Compound & Space group & Case & Theory & Conduction band minimum below the vacuum level [eV] & measured \\
\hline
WS2 & P63/mmc & sheet, 2 layers & MS2 & 3.95 & WS2 (R3m): electron affinity 3.62 eV (film, 1 layer, inverse photoemission with UPS) \\